DFT results

Mo7Ni3 in C2/m
functional: hybrid DFT (HSE06)
density of states within about 0.2 eV of the Fermi level: 0.607 states/eV per atom

EuNiGe3 in I4mm, on the lattice of EuPtGe3
functional: DFT (PBEsol)
net magnetic moment: 1.34 μB per atom
lab value: unstrained EuNiGe3 (BaNiSn3-type tetragonal, I4mm): saturation moment per atom 1.4 μB (single crystal, in a saturating field, 1.8 K, single-crystal magnetisation)

TaCu3 in P63/mmc
functional: EAM (force field)
shear modulus (Hill average): 56.39 GPa
Young's modulus (Hill average): 153.2 GPa
elastic constant C11: 269.5 GPa
elastic constant C12: 153.9 GPa
elastic constant C13: 111.8 GPa
elastic constant C33: 327.5 GPa

ScVO3 in Pnma, +0.5% uniaxial strain along [010]
functional: hybrid DFT (HSE06)
lattice constant a: 5.423 Å
lattice constant b: 7.478 Å
lattice constant c: 5.042 Å
density: 4.675 g/cm³
mean distance to the nearest neighbour: 1.984 Å
shortest distance from O to its first shell of neighbours: 1.942 Å
lab value: ScVO3 (Pnma): a = 5.401, b = 7.501, c = 5.071 Å (295 K, on the paper's own axes)

SnPbSi6C4Ge4 in Amm2
functional: GFN1-xTB (tight binding)
volume: 17.1 Å³ per atom

Sc3SiS2 in Immm, (001) plane strained biaxially by +0.5%
functional: r2SCAN+D3(BJ)
density of states within about 0.2 eV of the Fermi level: 0.288 states/eV per atom
energy relative to the unstrained cell: 0.595 meV/atom
mean in-plane stress, positive in tension: 1.017 GPa

CaGa2Sb in P4/mmm
functional: optPBE-vdW
remark: doubtful
mean Fermi velocity: 6.700 10⁵ m/s

Nb2WReS8 in Pm
functional: rVV10
calculated band gap: 0.00 eV

FeCo2Ga in Fm-3m, +1.6% biaxial strain in the (001) plane, other dimensions held
functional: mBEEF
net magnetic moment: 1.26 μB per atom
lab value: unstrained FeCo2Ga (Fm-3m): saturation moment per atom 1.26 μB

La2AsN in P4/mmm, uniaxially strained by +2.4% along [110], zero transverse strain
functional: HSEsol
remark: doubtful: the gap is so narrow that the bands may be crossed or inverted
calculated smallest direct gap: 0.120 eV

Ti3TaZn2C2 in P3m1
functional: DFT (r2SCAN)
density of states within about 0.2 eV of the Fermi level: 0.535 states/eV per atom
shear modulus (Hill average): 86.10 GPa
Young's modulus (Hill average): 215.5 GPa
elastic constant C11: 304.0 GPa
elastic constant C12: 73.43 GPa
elastic constant C13: 79.65 GPa

Ta2Nb7 in C2/m
functional: HSE12s
volume: 17.9 Å³ per atom

TiAgCu2 in Pmm2
functional: r2SCAN+rVV10
density of states within about 0.2 eV of the Fermi level: 0.469 states/eV per atom

TaIr3Al2 in P4/mmm, pressurized to 5 GPa
functional: PET-MAD-S 1.6 (machine-learned potential)
shear modulus (Hill average): 132.5 GPa
Young's modulus (Hill average): 335.9 GPa
elastic constant C11: 438.0 GPa
elastic constant C12: 119.4 GPa
elastic constant C13: 167.4 GPa
elastic constant C33: 378.9 GPa

Hf4SnS7Se3 in P3m1
functional: evGW0@r2SCAN
calculated smallest direct gap: 2.226 eV

Y2Zr2O7 in Fd-3m, +3.6% uniaxial strain along [001], other dimensions held
functional: SevenNet-l3i5 (machine-learned potential)
energy relative to the unstrained cell: 15.79 meV/atom
uniaxial stress, positive in tension: 10.22 GPa

V6MoFe in Cmmm
functional: DFT (r2SCAN)
density of states within about 0.2 eV of the Fermi level: 1.046 states/eV per atom
energy relative to the P4/mmm structure: -3.44 meV/atom

Cd2SnGeS6 in R3
functional: r2SCAN+D3(BJ)
mean electron effective mass: 0.10 electron masses

cubic CaSiO3 perovskite in Pm-3m, -2.25% biaxial strain in the (001) plane
functional: DFT (LDA)
remark: doubtful
hole mass (harmonic mean over directions): 0.852 m_e

Tl2SeCl4Br2 in I4/mmm
functional: DSH
calculated smallest direct gap: 3.921 eV

Sr2CdH6 in P-3m1
functional: DFT (r2SCAN)
volume: 12.6 Å³ per atom

C3H3BrN2S3 in P2_1/m
functional: rVV10
mean electron effective mass: 3.65 electron masses

Ga2AlN3 in Cm, Cm site ordering, fraction of unlike pairs = 39%
functional: MACE-MPA-0 (machine-learned potential)
volume: 11.4 Å³ per atom

BeZn3Te4 in I-42m
functional: PET-OMAD-S+D3(BJ) (machine-learned potential)
shear modulus (Hill average): 27.99 GPa
Young's modulus (Hill average): 72.09 GPa
elastic constant C11: 81.11 GPa
elastic constant C12: 44.59 GPa
elastic constant C13: 44.67 GPa
elastic constant C33: 79.48 GPa